{"formula": "ZnPSeS2", "case": "freestanding sheet", "xc": "HISS", "ionization potential [eV]": 6.9}
{"formula": "Hf3Ru2Ir", "sg": "P4/mmm, no. 123", "case": "neutral hafnium vacancy defect (v_Hf) (next to 8 Ru), 24-atom supercell, elemental reference states", "xc": "BLYP", "remark": "doubtful: it includes the strain energy of another functional's geometry", "energy of formation [eV]": 2.0}
{"formula": "MgAu2F8", "sg": "C2/m, no. 12", "case": "freestanding sheet, 2 ML", "xc": "rVV10", "E_vac − E_CBM [eV]": 6.6}
{"formula": "cesium calcium iodide", "sg": "Cmcm, no. 63", "case": "tellurium-for-iodine substitution (Te_I) (5-fold site), 1 in every 18 substituted", "xc": "r²SCAN+D3(BJ)", "total spin moment per cell [μ_B]": 1, "maximum local spin moment [μ_B]": 0.650}
{"formula": "IrNi2", "sg": "I4/mmm, no. 139", "xc": "DFT-PBEsol", "atomic volume [Å³/atom]": 12}
{"formula": "ordered Mg0.75Cd0.25Se", "sg": "P-43m, no. 215", "case": "antimony-for-selenium substitution (Sb_Se), 1 in every 16 substituted", "xc": "DFT (LDA)", "total spin moment per cell [μ_B]": 1, "maximum local spin moment [μ_B]": 0.598}
{"formula": "scheelite-type barium molybdate", "sg": "I4_1/a, no. 88", "xc": "DFT-HSE06", "atomic volume [Å³/atom]": 17, "observed": "volume = 16.67 Å³/atom (298 K, diffraction)"}
{"formula": "Pt5Ni4", "sg": "I4/mmm, no. 139", "case": "(110) facet, 5.7 Å thick", "xc": "DFT-r2SCAN", "magnetization M [μB per atom]": 0.6}